tetragonal BaCa$_3$S$_4$ (P4/mmm, tetragonal) / HSE06 / calculated smallest direct gap 3.112 eV
tetragonal GaMn$_2$Ta (P4/mmm, tetragonal), +2.4% biaxial strain parallel to (001) / r²SCAN (remark: doubtful: it relaxed to a cell whose proportions differ from the given one's by over 8%) / volume 14.3 Å³/atom
monoclinic HgSSe$_3$Zn$_3$ (Cm, monoclinic), (001) plane strained biaxially by +2.4%, remaining dimensions unchanged / HSE06 / calculated band gap 1.46 eV
cubic CrSi (P2$_1$3, cubic) / PBEsol / volume 11.8 Å³/atom; vs expt.: volume = 12.33 Å³/atom (diffraction)
cubic AlNbNiTa (F$\bar{4}$3m, cubic) / r2SCAN+rVV10 / volume 15.3 Å³/atom
CoNiAlSi2 (P2/c) / r²SCAN / volume 12.3 Å³/atom
rhombohedral O$_8$PbSe$_2$Tl$_2$ (R$\bar{3}$m, rhombohedral) / r²SCAN / shear modulus (Hill average) 11.35 GPa / Young's modulus (Hill average) 30.91 GPa / elastic constant C11 55.08 GPa / elastic constant C12 38.76 GPa / elastic constant C13 24.42 GPa
Mg2PN3 (Cmc21), +1.2% uniaxial strain along [010] / r²SCAN / volume 10.8 Å³/atom; vs expt.: unstrained Mg2PN3 (Cmc21): volume = 10.87 Å³/atom (diffraction)